Compound  Space group  Case  experiment  Method  Remark  Result
NiTi  -  thin film exposing the (010) face, t ≈ 10 Å, outermost Ni atoms replaced with Pt  -  LDA (VWN)  -  density of states within about 0.2 eV of the Fermi energy 1.192 states/eV per atom
AlB2-type MnB2  -  Cl-for-B substitution, site fraction 1/16  -  DFT (LDA)  doubtful: the result may have an error that comes from the set-up or the analysis  total spin moment ms of the cell 0.414 μ_B
InGaAs2  P3m1  Sn-for-As substitution (next to 1 Ga and 3 In), site fraction 1/18  -  hybrid DFT (HSE06)  -  maximum local spin moment 0.226 μ_B
Ti2Ag(0 0 1) slab  I4/mmm  film thickness 6.0 Å  -  DFT (LDA)  -  calculated band gap Eg 0.00 eV
WMoS2Se2  Pm  2D slab, 2 monolayers  -  DFT-PBE  doubtful  effective mass of electrons 0.55 mₑ
MoSe2  P6_3/mmc  W-for-Mo substitution, -3% biaxial strain in the (0001) plane, 1/8 doping  undoped MoSe2 (2H, P63/mmc): band gap = 1.1 eV (bulk, indirect)  GFN1-xTB (tight binding)  -  calculated largest spacing between adjacent energy levels near the Fermi level 0.913 eV; calculated E_LUMO − E_HOMO 0.913 eV
HfZrTiN3  P3m1  -  -  DFT-PBEsol  -  lattice parameter along the a axis 3.137 Å; unit-cell parameter c 7.640 Å
Si2GeSn(11-20) slab  P3m1  H-capped slab of thickness 6.1 Å  -  DFT-PBEsol  -  electron affinity 3.22 eV
LaBC  I4mm  -  -  DFT-PBEsol  -  density of states within about 0.4 eV of the Fermi energy 0.474 states/eV per atom
V2HfTa2C5(0 1 0) slab  Immm  film thickness 4.4 Å  -  DFT-PBE  -  work function Φ 3.15 eV
WMoSi4  C2/m  -  -  DFT-PBE  -  separation of the closest pair of atoms 2.601 Å
Ti4S4TeSe3  P3m1  2D slab, 3 monolayers  -  r2SCAN+D3(BJ)-ATM+SOC  -  calculated band gap Eg 0.00 eV
AlSb(1 1 0) slab  -  film thickness 4.4 Å  ionisation energy = 5.22 eV ((110) face)  hybrid DFT (HSE06)  -  ionization potential 5.60 eV
HfGa2  I41/amd  (001) surface, 6.3 Å film  -  DFT-PBEsol  -  mean nearest-neighbour distance 2.785 Å; film thickness (nucleus to nucleus) 4.449 Å; separation of the closest pair of atoms 2.750 Å
HfZr3  Imm2  -  -  PET-OMAD-S (machine-learned potential)  -  bulk modulus K 91 GPa
BaAg4Sb2  R-3m  neutral Ag vacancy defect (10-fold site), 28-atom simulation cell, with respect to the elemental phases  -  PET-MAD-S 1.6 (machine-learned potential)  -  formation enthalpy 0.29 eV
NaNCO  R3m  neutral Na vacancy, 32-atom cell  -  PBEsol+D3(BJ)  -  total spin moment ms of the cell 1 μ_B; maximum local spin moment 0.121 μ_B
GeSi7  R3  neutral Si vacancy (site 1 of 3), 32-atom cell  -  DFT-PBEsol  -  average displacement of first-nearest-neighbor atoms away from the defect site -0.413 Å; largest displacement magnitude among host-lattice atoms 1.211 Å
Fe3CoPdNi(0 1 0) slab  Amm2  film thickness 7.1 Å  -  EAM (force field)  -  surface energy per unit area 1.72 J m⁻²
TaNbSb2(0 1 0) slab  Imm2  film thickness 7.5 Å  -  DFT-PBE  -  work function Φ 4.48 eV
PtPdGeSi(0 1 0) slab  Pmc2_1  film thickness 12.2 Å  -  DFT-PBEsol  -  work function Φ 4.37 eV
rutile CrO2(0 0 1) slab  -  film thickness 7.2 Å  -  DFT (LDA)  doubtful: the average over energy may be far from the value at the Fermi level itself, and can even change the other way  degree of spin polarisation around EF 40.41 %
GaP(1 1 0) slab  -  film thickness 11.5 Å  electron affinity = 3.74 eV ((110) face, photoemission ionisation energy less the band gap)  PBE+D3(BJ)  -  electron affinity 4.18 eV
Ge2IBr3  -  2D slab  -  DFT-PBE  -  ionization potential 6.06 eV